{"formula": "MgTiCo6C2", "sg": "P4/mmm", "xc": "MACE-MPA-0 (machine-learned potential)", "volume [Å³ per atom]": 10.6}
{"formula": "BaSr2Ru3O9", "sg": "P4/mmm", "case": "-3% uniaxial strain along [100], other dimensions held", "xc": "GGA-PBE", "density of states within about 0.4 eV of the Fermi level [states/eV per atom]": 0.563, "spin polarisation near the Fermi level [%]": -2.58, "largest spin moment on one atom [μB]": 1.336}
{"formula": "L12 Pt3Ni", "sg": "Pm-3m", "case": "-0.5% biaxial strain in the (001) plane", "xc": "SevenNet-l3i5 (machine-learned potential)", "energy relative to the unstrained cell [meV/atom]": 0.565, "mean in-plane stress, positive in tension [GPa]": -1.245}
{"formula": "Pd3Pt", "sg": "Pm-3m", "case": "on the lattice of Fe3Pt", "xc": "EAM (force field)", "bulk modulus [GPa]": 532}
{"formula": "Ca4ScNbSe8", "sg": "C2/m", "xc": "PET-MAD-S 1.6 (machine-learned potential)", "formation energy [eV per atom]": -1.66}
{"formula": "CdI2", "case": "sheet, +1% biaxial strain in its plane", "xc": "HSE06@PBE", "computed smallest direct gap [eV]": 3.570}
{"formula": "CrTi₄C₅", "sg": "#166", "xc": "GGA-PBE", "volume [Å³ per atom]": 9.8}
{"formula": "24R-ZnS", "case": "+2% uniaxial strain parallel to [0001]", "xc": "mBJ", "computed smallest direct gap [eV]": 3.713, "expt.": "unstrained ZnS (zinc blende, F-43m): band gap = 3.7 eV"}
{"formula": "double perovskite FeCrLa₂O₆", "sg": "#148", "case": "-1% uniaxial strain parallel to [0001]", "xc": "GGA-PBE", "remark": "not the ground state", "mean transverse strain [%]": 0.265}
{"formula": "VHfN₂", "sg": "#187", "xc": "PET-OMat-S (machine-learned potential)", "shear modulus (Hill average) [GPa]": 123.5, "Young's modulus (Hill average) [GPa]": 321.8, "elastic constant C11 [GPa]": 462.6, "elastic constant C12 [GPa]": 144.7, "elastic constant C13 [GPa]": 174.6, "elastic constant C33 [GPa]": 539.2}
{"formula": "In₂Ni₃Au", "sg": "#187", "xc": "r2SCAN meta-GGA", "remark": "doubtful", "density of states within about 0.2 eV of the Fermi level [states/eV per atom]": 0.502}
{"formula": "ordered KI₀.₅Br₀.₅", "sg": "#123", "xc": "r2SCAN meta-GGA", "bulk modulus [GPa]": 14}
{"formula": "MgBa₂Cl₄I₂", "sg": "#139", "case": "at a pressure of 2 GPa", "xc": "rSCAN", "computed smallest direct gap [eV]": 4.100}
{"formula": "AlAgZn₂", "sg": "#216", "case": "in the unit cell of Li₂AgAl", "xc": "GGA-PBE", "mean distance to the nearest neighbour [Å]": 2.730, "mean distance from the Zn site to its 8 nearest neighbours [Å]": 2.730}
{"formula": "ordered Ba₀.₅Ca₀.₅Sb₂", "sg": "#6", "case": "under biaxial strain of +1.6% in the (001) plane", "xc": "r2SCAN meta-GGA", "remark": "doubtful", "density of states within about 0.2 eV of the Fermi level [states/eV per atom]": 0.153}
{"formula": "WZrO₅", "sg": "#107", "xc": "GGA-PBE", "lowest optical phonon at the zone centre (negative if imaginary) [cm⁻¹]": -163.9}
{"formula": "tetragonal SnO", "case": "under biaxial strain of +2% in the (001) plane", "xc": "r2SCAN+D3(BJ)", "mean in-plane stress, positive in tension [GPa]": 3.614}
{"formula": "SnGeSi₄N₈", "sg": "#6", "case": "biaxially strained by +3% in the (001) plane, cell otherwise fixed", "xc": "GGA-PBE", "computed smallest direct gap [eV]": 2.377}
{"formula": "Ti₂LaKO₆", "sg": "#38", "xc": "GGA-PBE", "static dielectric constant": 278.0}
{"formula": "MoTiNa₂O₆", "sg": "#123", "xc": "r2SCAN meta-GGA", "lattice constant a [Å]": 3.850, "lattice constant c [Å]": 7.746, "density [g/cm³]": 4.133, "mean distance to the nearest neighbour [Å]": 2.030}
{"formula": "monoclinic MnLi₂O₃", "case": "+1.6% uniaxial strain parallel to [010]", "xc": "HSE03", "computed band gap [eV]": 3.81, "expt.": "unstrained MnLi2O3 (C2/m): band gap = 2.17 eV (powder, diffuse reflectance)"}
{"formula": "GaAlN2", "sg": "Pmn21", "xc": "SevenNet-l3i5+D3(BJ) (machine-learned potential)", "formation energy [eV per atom]": -1.08}
{"formula": "PtLa₃", "sg": "#194", "xc": "PET-OMat-S (machine-learned potential)", "volume [Å³ per atom]": 29.3}
{"formula": "B₃AlN₂P₂", "sg": "#156", "xc": "rSCAN", "remark": "doubtful: it includes the strain energy of another functional's geometry", "formation energy [eV per atom]": -0.55}
{"formula": "WMoS4", "sg": "P-6m2", "case": "+3.6% shear strain between [1-100] and [0001]", "xc": "DFT-LDA", "hole mass (harmonic mean over directions) [m_e]": 0.690, "energy relative to the unstrained cell [meV/atom]": 1.395, "shear stress [GPa]": 0.683}
{"formula": "Sn₂CuAu", "sg": "#164", "case": "under biaxial strain of +3% in the (0001) plane", "xc": "RPBE", "volume [Å³ per atom]": 23.2}
{"formula": "Cd5S3Se2", "sg": "R3m", "xc": "DFT-LDA", "hole mass (harmonic mean over directions) [m_e]": 0.260}
{"formula": "Al₃PAs₂", "sg": "#156", "xc": "r2SCANh", "computed smallest direct gap [eV]": 3.254}
{"formula": "Ni₄N", "sg": "#221", "xc": "revPBE", "formation energy [eV per atom]": 0.08}
{"formula": "Sn₃Zr₃N₈", "sg": "#166", "xc": "GGA-PBEsol", "formation energy [eV per atom]": -0.70}
{"formula": "Ta₂NbTi₂C₅", "sg": "#160", "xc": "MACE-MPA-0 (machine-learned potential)", "volume [Å³ per atom]": 10.8}
{"formula": "Bi₂Mg₂Sr", "sg": "#164", "xc": "HSE06 hybrid DFT", "computed smallest direct gap [eV]": 1.046}